Ba3Ca2Si2N6 (C2/c) by DFT (r2SCAN) -> mean atomic volume 17 Å^3/atom
Zr3Co3Tl (Cmcm) by DFT (r2SCAN) -> mean atomic volume 17 Å^3/atom
iron vanadium molybdenum oxide FeVMoO7 (P-1, #2) by r2SCANh -> mean atomic volume 14 Å^3/atom; vs experiment: volume 14.30 Å³/atom (153 K, diffraction)
Sr2PbO4-type Cd2SnO4 by hybrid DFT (HSE06) -> mean atomic volume 13 Å^3/atom; vs experiment: volume 12.51 Å³/atom (diffraction)
calcium niobium oxide Ca3Nb2O8 (R-3m, #166) by r2SCANh -> mean atomic volume 14 Å^3/atom
NaSrAs (P-62m) by hybrid DFT (HSE06) -> mean atomic volume 27 Å^3/atom; vs experiment: volume 27.04 Å³/atom (diffraction)
Cs3KS4 (Pmm2) by r2SCAN+rVV10 -> mean atomic volume 39 Å^3/atom
strontium iridium oxide Sr3IrO6 (P21/c, #14) by DFT (r2SCAN) -> mean atomic volume 15 Å^3/atom
hafnium zirconium oxide Hf2Zr2O (C2/m, #12) by DFT (r2SCAN) -> mean atomic volume 19 Å^3/atom
scandium silver silicide Sc5Ag4Si6 (Immm, #71) by DFT (r2SCAN) -> mean atomic volume 18 Å^3/atom
iron vanadium oxide FeV2O6 (C2/m, #12) by r2SCAN+U -> mean atomic volume 11 Å^3/atom
calcium cobalt iridium oxide Ca3CoIrO6 (R-3c, #167) by DFT (r2SCAN) -> mean atomic volume 12 Å^3/atom